With PBEsol, we obtain for FeCoO2 (P3m1) (-0.75% uniaxial strain along [0001]) a computed band gap of 0.00 eV. Calculations on orthorhombic sodium hydroxide with r2SCAN yield a volume of 10.3 A^3/atom. When NaOH (P21/m) is measured, the volume is 10.98 Å³/atom (diffraction). With PBE, we obtain for wolframite-type MgWO4 (P2/c) a volume of 11.3 A^3/atom. In experiments on it, the volume is 11.00 Å³/atom (diffraction). Calculations on ZnTa2O6 (P42/mnm) with PBE0@PBE yield a computed band gap of 5.41 eV. When ZnTa2O6 (Pbcn) is measured, the band gap is 4.36 eV. Calculations on NbMo3S8 (#187) with r2SCAN+rVV10 yield a near-Fermi-level density of states (DOS, window half-width ≈ 0.4 eV) of 0.182 states/eV per atom. With PBE, we obtain for RbLiBi2O4 (C2) a computed minimum direct energy gap of 2.327 eV. Calculations on TiWO5 (#107) (at p = 6 GPa) with PBE yield a volume of 17.0 A^3/atom. Calculations on Zr6AlSiC4 (#187) with MACE-MPA-0 (machine-learned potential) yield an elastic stiffness coefficient c44 of 121.3 GPa. Calculations on WNi2 (#139) with PBE yield a near-Fermi-level density of states (DOS, window half-width ≈ 0.2 eV) of 0.646 states/eV per atom and a mean Fermi velocity ⟨v_F⟩ of 1.743 10⁵ m/s. Calculations on CsInMoS4 (#216) with SCAN (remark: doubtful: it includes the strain energy of another functional's geometry) yield an enthalpy of formation of -0.55 eV atom⁻¹. With GLLB-SC, we obtain for zinc metasilicate (#44) an effective mass of electrons of 0.39 mₑ. Calculations on Pt3IrAl4 (#146) (under uniaxial strain of -1% in the [0001] direction) with r2SCAN+rVV10 yield a volume of 14.2 A^3/atom. Calculations on Tl2Ga2SeTe3 (#28) with HSE06 yield a computed band gap of 0.74 eV. Calculations on Ti4CN3 (#12) (+2% (010) biaxial strain) with LDA (VWN) yield a near-Fermi-level density of states (DOS, window half-width ≈ 0.2 eV) of 0.390 states/eV per atom. With PBE, we obtain for Ti3MoSi8 (#21) (-1% (001) biaxial strain) a near-Fermi-level density of states (DOS, window half-width ≈ 0.4 eV) of 0.321 states/eV per atom. With PET-MAD-S 1.6+D3(BJ) (machine-learned potential), we obtain for aluminum thiophosphate (#112) (+2% (001) biaxial strain) a strain energy per atom of 3.674 meV per atom and a half-trace of the in-plane stress tensor (compression negative) of 1.193 GPa.